First-principles data

crystal, symmetry, system, method, remark, result, experiment
monoclinic barium calcium zinc germanide (BaCa3Zn4Ge4), "C2/m, #12", -2.4% uniaxial strain parallel to [001], r2SCAN+SOC, -, average volume per atom 22.9 Å^3/atom, -
PdGeS4, C2/m, -, DD-r2SCANH, -, calculated energy gap 1.03 eV, -
tetragonal Ca3Pd2Au intermetallic, "P4/mmm, #123", -, PBEsol, -, "near-Fermi-level density of states (DOS, window half-width ≈ 0.2 eV) 0.410 states/eV per atom", -
rhombohedral HfWS2Se2, "R3m, #160", -, r2SCAN+rVV10, -, calculated energy gap 0.00 eV, -
orthorhombic GaIn3SbAs3, "Amm2, #38", -, r2SCAN, -, a-axis length 4.328 Å; b lattice parameter 8.633 Å; c 12.23 Å; crystal density 5.527 g cm⁻³; average nearest-neighbor distance ⟨d_NN⟩ 2.576 Å; shortest In–neighbor distance in the first coordination shell 2.623 Å, -
rhombohedral Pt3Pd5 intermetallic, "R-3m, #166", -, PET-OMAD-S (machine-learned potential), -, average volume per atom 14.7 Å^3/atom, -
cubic cuprous nitride, -, +1.5% uniaxial strain parallel to [111], AM05, -, average volume per atom 13.5 Å^3/atom, unstrained Cu3N (Pm-3m): volume = 13.87 Å³/atom (diffraction)
HfMoSn2S8, C2/m, -, r2SCAN, -, average volume per atom 23.1 Å^3/atom, -
tetragonal AlAgSiS4, "I-4, #82", under biaxial strain of +0.5% in the (001) plane, r2SCAN+D4, -, static dielectric constant 7.3, -
tetragonal YTiIr2 intermetallic, "P4/mmm, #123", -, PBEsol, -, formation energy -0.79 eV/atom, -
tetragonal Au3Zn intermetallic, "P4/mmm, #123", -, r2SCAN, -, average volume per atom 16.6 Å^3/atom, Au3Zn (Cmce): volume = 16.26 Å³/atom (diffraction)
monoclinic potassium ozonide (KO3), "P21, #4", -, MACE-MPA-0 (machine-learned potential), doubtful: it relaxed to a cell whose proportions differ from the given one's by over 8%, compression modulus 16 GPa, -
tetragonal Cd2SeTe, "I-42d, #122", -, TM, -, average volume per atom 31.3 Å^3/atom, -
rhombohedral tin silicide (Sn3Si2), "R3m, #160", -, GFN1-xTB (tight binding), -, average volume per atom 28.7 Å^3/atom, -
monoclinic niobium vanadium nitride (Nb2V4N3), "C2, #5", -, HSE06, -, calculated energy gap 0.00 eV, -
Hf2TiNbN, P4/mmm, -, r2SCAN, without LO-TO splitting, ω_max(Γ) 578 cm-1, -
monoclinic CrPt2Ni2 intermetallic, "C2/m, #12", constrained to the WPt2Ni2 lattice, r2SCAN, -, "near-Fermi-level density of states (DOS, window half-width ≈ 0.2 eV) 1.266 states/eV per atom; spin polarization near E_F 8.41 %; maximum spin magnetic moment on a single atom 2.997 μ_B", -
triclinic AlAgGeSe3S, "P1, #1", -, HSE06, -, "energy of mixing ΔE_mix (reference states: AgAlGeSe4 and AgAlGeS4, both in space group I-4) 3.059 meV atom⁻¹", -
SrCa3O4, Pm-3m, +2% biaxial strain in the (001) plane, PBEsol, -, average volume per atom 15.0 Å^3/atom, -
hexagonal BaNi3Ag2 intermetallic, "P6/mmm, #191", constrained to the BaPt3Ag2 lattice, WC, -, magnetization M 0.10 Bohr magnetons per atom, -
rhombohedral magnesium scandium aluminum oxide (Mg2Sc3AlO8), "R-3m, #166", -, r2SCAN, -, lowest zone-center optical phonon frequency (negative if imaginary) 138.6 cm-1; average electronic part of the relative permittivity 3.549; polarization-averaged long-wavelength refractive index 1.884; linear birefringence (e-ray index minus o-ray index) -0.054, -
hexagonal Sc3PtGa5 intermetallic, "P-62m, #189", -, r2SCAN, -, formation energy -0.88 eV/atom, -
rhombohedral YSbO3, "R3m, #160", -, r2SCAN, -, average volume per atom 17.7 Å^3/atom, -
tetragonal ZrAgGa2 intermetallic, "P4/mmm, #123", "+3% (001) biaxial strain, out-of-plane dimension fixed", HSE06, -, "near-Fermi-level density of states (DOS, window half-width ≈ 0.2 eV) 0.299 states/eV per atom; average Fermi velocity 7.650 10⁵ m/s; strain energy per atom 22.10 meV atom⁻¹; avg. in-plane stress (+ = tension) 6.333 GPa", -
tetragonal lanthanum orthoniobate (LaNbO4), "I41/amd, #141", -, PBEsol, -, formation energy -3.19 eV/atom, -
cubic manganese aluminum (MnAl), "Pm-3m, #221", under biaxial strain of +1.6% in the (110) plane, rSCAN, -, magnetization M 1.72 Bohr magnetons per atom, -
wurtzite boron monophosphide, -, -, PBEsol on HSE06 bands + spin-orbit coupling, doubtful, "electron mobility averaged over all directions at 300 K 3583 cm² V⁻¹ s⁻¹; μ_e in the basal plane at 300 K 2842 cm² V⁻¹ s⁻¹; μ_e,∥c (300 K) 5063 cm² V⁻¹ s⁻¹; directionally averaged hole mobility at 300 K 2011 cm² V⁻¹ s⁻¹; basal-plane hole mobility at 300 K 2156 cm² V⁻¹ s⁻¹; μ_h (∥ c, 300 K) 1721 cm² V⁻¹ s⁻¹", "BP (F-43m): electron mobility = 40 cm²/(V s) (300 K); BP (sphalerite, F-43m): hole mobility = 70 cm²/(V s) (300 K, low-temperature form); BP (zincblende, F-43m): electron mobility = 120 cm²/(V s) (300 K, drift mobility)"
beta-tellurium(VI) oxide, -, under biaxial strain of -0.8% in the (10-10) plane, r2SCAN, without LO-TO splitting, ω_max(Γ) 856 cm-1, -
Y3ZnHgIn, I4/mmm, -, PET-OMat-S (machine-learned potential), -, "modulus of rigidity (Hill average) 24.78 GPa; Young's modulus E in the Hill approximation 65.22 GPa; highest phonon frequency at q = 0 for the cell used in the calculation 171.2 cm-1; energy of mixing ΔE_mix (reference states: Y3Zn2In and Y3Hg2In, both in space group P4/mmm) 14.28 meV atom⁻¹; ν_VRH 0.316; polycrystalline longitudinal sound velocity 3.601 km s⁻¹", -
B2 ruthenium monoaluminide, "Pm-3m, #221", -1.5% uniaxial strain parallel to [111], r2SCAN, -, "near-Fermi-level density of states (DOS, window half-width ≈ 0.2 eV) 0.740 states/eV per atom; average Fermi velocity 5.902 10⁵ m/s; orientationally averaged unscreened plasma frequency 8.069 eV; Drude plasma frequency for light polarized in the basal plane 8.033 eV; intraband plasma frequency ω_p (E ∥ c) 8.141 eV; bulk resistivity × MFP, directional mean 5.544 10⁻¹⁶ Ω m²", -
TaTiSi2, Pmn21, -, PBEsol, -, compression modulus 183 GPa, -
rhombohedral YLiSeTe, "R3m, #160", -, MS2, -, calculated direct band gap 2.453 eV, -